Within r2SCAN+rVV10, BaAl2Cl8 (#13) is found to have an average volume per atom of 29.5 A^3/atom.
SrYAgTe3 (Pnma) was studied in r2SCAN+rVV10, where its average volume per atom equals 31.1 A^3/atom.
Within r2SCAN+U, Cr3Ti4(PO4)6 (P-1) is found to have an average volume per atom of 11.6 A^3/atom.
AgMgGaF6 (P-31c) was studied in DFT (r2SCAN), where its average volume per atom equals 13.4 A^3/atom.
Within r2SCAN+rVV10, Ba2HoInSe5 (#36) is found to have an average volume per atom of 29.6 A^3/atom.
ZnTeO4 (P2/c) was studied in DFT (r2SCAN), where its average volume per atom equals 11.2 A^3/atom.
Mg2Ga2Se5 (P-3m1) was studied in r2SCAN+rVV10, where its average volume per atom equals 23.2 A^3/atom.
Within DFT (r2SCAN), TeSe2O6 (#14) is found to have an average volume per atom of 16.5 A^3/atom.
Mg(NO3)2 (Pa-3) was studied in DFT (r2SCAN), where its average volume per atom equals 12.0 A^3/atom.
Within r2SCAN+U, Ba2GdMoO6 (C2/m) is found to have an average volume per atom of 15.2 A^3/atom.
Cu2CdSiSeS3 (Cm) was studied in DFT (r2SCAN), where its average volume per atom equals 19.9 A^3/atom.
K2CuP4O12 (Cc) was studied in DFT (r2SCAN), where its average volume per atom equals 13.7 A^3/atom. As measured, it has a volume of 13.70 Å³/atom (diffraction).